CePd2P2 (I4/mmm): calculated and measured properties

Lattice constant c: measured: 9.901 Å (ThCr2Si2-type tetragonal, 300 K, powder XRD) | calculated: DFT-PBE 10.15 Å
Lattice constant a: measured: 4.159 Å (ThCr2Si2-type tetragonal, 300 K, powder XRD); 4.16 Å (ThCr2Si2-type tetragonal, 300 K, powder XRD); 4.156 Å (ThCr2Si2 type, X-ray powder diffraction) | calculated: DFT-PBE 4.106 Å
Net moment: measured: 0.328 μB (saturation moment per atom, ThCr2Si2-type tetragonal, single crystal, 2 K, SQUID magnetization); 0.386 μB (saturation moment per atom, ThCr2Si2-type tetragonal, single crystal, VSM magnetometry) | calculated: DFT-PBE 0.098 μB/atom; DFT-r2SCAN 0 μB/atom; WC 0.097 μB/atom